At the PBE level, the (1 0 0) surface plane of ordered InP0.4As0.4Sb0.2 (I-4m2) (4.3 Å thick film) shows a calculated band gap of 1.12 eV.
According to PBEsol, a bromine-on-selenium substitution (Br_Se) in ordered MnS0.5Se0.5 (C2/m) (biaxially strained by +3.6% in the (11-20) plane ({110} in cubic notation), substituted fraction 1/9) (remark: not the ground state) has a density of states within about 0.4 eV of the Fermi level of 0.589 states/eV per atom, a spin polarisation near the Fermi level of -15.44 %, a net spin moment of the cell of 78.55 μB and a largest spin moment on one atom of 3.903 μB.
According to PBE+D3(BJ), the (1 0 0) surface plane of Li2AgSb (Cmcm) (12.1 Å thick film) has an electron affinity of 2.89 eV.
At the PBEsol level, a free-standing 2D crystal of ordered HfSTe0.25Se0.75 shows a mean distance to the nearest neighbour of 2.581 Å, a height between the outermost atoms of 3.290 Å, a lattice constant a of 7.345 Å, a mean distance from Te to its 3 nearest neighbours of 2.875 Å and a mean distance from Se to its 3 nearest neighbours of 2.658 Å.
At the r²SCAN level, S substituting for Cl in matlockite-type SrFCl (P4/nmm) (1 in 8) shows a calculated widest gap near the Fermi level of 4.096 eV.
At the PBEsol level, the (1 0 0) surface plane of LaCuOSe (P4/nmm) (6.0 Å thick film) shows a calculated smallest direct gap of 1.033 eV. In the lab, bulk LaCuOSe (tetragonal, P4/nmm) shows a band gap of 2.82 eV (direct).
At the r²SCAN level, the (0 1 0) surface plane of Ag2Ni3Sn2 (Cm) (6.0 Å thick film) shows a mean distance to the nearest neighbour of 2.508 Å, a distance between the film's outermost nuclei of 4.243 Å and a shortest distance between two atoms of 2.405 Å.
According to PBEsol, the (1 1 1) surface plane of L12 AlFe3 (8.3 Å thick film) has a surface energy of 2.36 J/m2.
According to HSE03, a free-standing 2D crystal of ordered Hf0.5Zr0.5S3 (remark: doubtful: it includes the strain energy of another functional's geometry) has an energy of mixing from ZrS3 and HfS3 as such sheets of -0.059 meV/atom.
At the r²SCAN+rVV10 level, SnSb2Te4 (R-3m) shows a calculated smallest direct gap of 0.371 eV.
At the PBEsol level, the (001) surface of α-cristobalite GeO2 (P41212) (7.3 Å film) shows an electron affinity of 6.02 eV.
According to MACE-MPA-0 (machine-learned potential), fcc Ag has a volume of 18.0 Å³/atom. In the lab, it shows a volume of 16.87 Å³/atom (diffraction).